First-principles data

Formula & Space group & Case & experiment & Method & Remark & Result \\
\hline
GeSi2N4 & Cc & - & - & PBE+D3 & doubtful: it includes the strain energy of another functional's geometry & enthalpy of formation -0.73 eV/atom \\
NaCl-type tin monoselenide & - & - & volume = 27.27 Å³/atom (diffraction) & PBE & - & volume per atom 27.8 Å³/atom \\
W3SnS5Se3 & P3m1 & -4.5% uniaxial deformation along [11-20] & - & PBE+D3(BJ) & - & average transverse strain 1.026 % \\
Na2HgGeO4 & Pmm2 & at 1.5 GPa & - & PBEsol & - & volume per atom 11.8 Å³/atom \\
SnGeHf2O6 & - & sheet, +1.5% biaxial strain in its plane & - & r2SCAN & - & hole eff. mass (directional harmonic avg.) 1.314 m_0; average in-plane stress σ2D (+ tensile, − compressive) 2.251 N/m \\
MnZnO2 & P3m1 & +1.6% uniaxial deformation along [1-100] & - & PBEsol & not the ground state & unit cell dimension a 3.334 Å; unit cell dimension c 10.56 Å; mass density 5.034 g/cm³; ⟨dNN⟩ 2.007 Å; d_min(O–first shell) 1.987 Å; longest O–neighbour distance in the first coordination sphere 2.049 Å \\
Ga3AlAs4 & Cm & +4.5% uniaxial strain along [001], other dimensions held & - & PBEsol & doubtful & energy relative to the unstrained structure 16.18 meV atom⁻¹ \\
L21 Co2FeAl & - & - & Co2FeAl (alloy, Pm-3m): formation enthalpy = -90 kJ/mol, or -0.2332 eV/atom (298 K, high-temperature direct synthesis calorimetry) & PBE & - & enthalpy of formation -0.36 eV/atom \\